Within r²SCAN+U, F6HgNiZn (space group P-31c, No. 163) is found to have a 11 component of the elastic stiffness tensor in Voigt notation of 139 GPa, a 12 component of the elastic stiffness tensor in Voigt notation of 88.0 GPa, a 13 component of the elastic stiffness tensor in Voigt notation of 75.6 GPa, a 33 component of the elastic stiffness tensor in Voigt notation of 89.7 GPa, a 44 component of the elastic stiffness tensor in Voigt notation of 26.4 GPa and a 15 component of the elastic stiffness tensor in Voigt notation of 6.9 GPa.
Within r2SCAN, CuEr2KSe4 (space group Cmcm, No. 63) is found to have an average volume per atom of 25 Å3/atom. Experimentally, it has a volume of 24.69 Å³/atom (diffraction).
C12H8AgN2O4 (space group P21/c, No. 14) was studied in r²SCAN+rVV10, where its mh* (DOS) equals 14 m_e, its effective density of states for holes at T = 300 K equals 1.4e+21 cm⁻³ and its ΔE to next VB (same spin) equals 0.84 eV.
H7N2O5PV (space group P21, No. 4) was studied in HSE06, where its calculated bandgap energy equals 4.2 eV.